r²SCAN gives WC-type molybdenum phosphide (at 4 GPa) a resistivity from phonons at 300 K (in the basal plane) of 11.76 μΩ cm, a resistivity from phonons at 300 K (along c) of 8.559 μΩ cm, an electron-phonon coupling constant λ of 0.274 and an electrons' mean free path at 300 K of 11.24 nm.
GGA-PBEsol gives iridium (-1.5% biaxial strain in the (001) plane) a resistivity from phonons at 300 K (in the basal plane) of 4.082 μΩ cm, a resistivity from phonons at 300 K (along c) of 3.912 μΩ cm, an electron-phonon coupling constant λ of 0.384 and an electrons' mean free path at 300 K of 9.704 nm. Experiment gives unstrained Ir (Fm-3m) a resistivity of 5.1 μΩ cm (295 K, residual resistivity subtracted), a resistivity of 4.7 μΩ cm (polycrystal, 273 K, handbook value) and an electron–phonon coupling constant of 0.34 (by McMillan's formula, from Tc and Debye temperature with mu* = 0.13).
GGA-PBEsol predicts that hexagonal Ti2CS (P6_3/mmc, No. 194) (+1% biaxial strain in the (0001) plane) has a resistivity from phonons at 300 K (in the basal plane) of 14.90 μΩ cm, a resistivity from phonons at 300 K (along c) of 18.75 μΩ cm, an electron-phonon coupling constant λ of 0.115 and an electrons' mean free path at 300 K of 19.50 nm. When unstrained Ti2CS (MAX phase, P63/mmc) is measured, the resistivity is 52 μΩ cm (300 K, residual resistivity ratio 2.3).
GGA-PBEsol predicts that NiAs-type IrSn (P63/mmc) (remark: doubtful) has a resistivity from phonons at 300 K (in the basal plane) of 7.909 μΩ cm, a resistivity from phonons at 300 K (along c) of 17.27 μΩ cm, an electron-phonon coupling constant λ of 0.338 and an electrons' mean free path at 300 K of 12.12 nm.
GGA-PBEsol gives trigonal WNbCSi (P3m1, No. 156) (remark: doubtful) a resistivity from phonons at 300 K (in the basal plane) of 83.52 μΩ cm, a resistivity from phonons at 300 K (along c) of 61.80 μΩ cm, an electron-phonon coupling constant λ of 0.894 and an electrons' mean free path at 300 K of 1.743 nm.
GGA-PBEsol gives rock-salt LaS (Fm-3m) (+2% biaxial strain in the (001) plane) a resistivity from phonons at 300 K (in the basal plane) of 16.93 μΩ cm, a resistivity from phonons at 300 K (along c) of 14.29 μΩ cm, an electron-phonon coupling constant λ of 0.382 and an electrons' mean free path at 300 K of 7.465 nm. In the lab, unstrained LaS (Fm-3m) shows a resistivity of 25 μΩ cm (295 K).
GGA-PBEsol gives NiAs-type nickel(II) telluride a resistivity from phonons at 300 K (in the basal plane) of 18.06 μΩ cm, a resistivity from phonons at 300 K (along c) of 13.43 μΩ cm, an electron-phonon coupling constant λ of 0.484 and an electrons' mean free path at 300 K of 6.067 nm.
r²SCAN gives Al (Fm-3m) (+1.6% biaxial strain in the (111) plane, other dimensions held) a resistivity from phonons at 300 K (in the basal plane) of 2.374 μΩ cm, a resistivity from phonons at 300 K (along c) of 2.473 μΩ cm, an electron-phonon coupling constant λ of 0.418 and an electrons' mean free path at 300 K of 23.87 nm. In experiments on unstrained Al (Fm-3m), the resistivity is 2.6 μΩ cm (293 K) and the electron–phonon coupling constant is 0.38 (by McMillan's formula).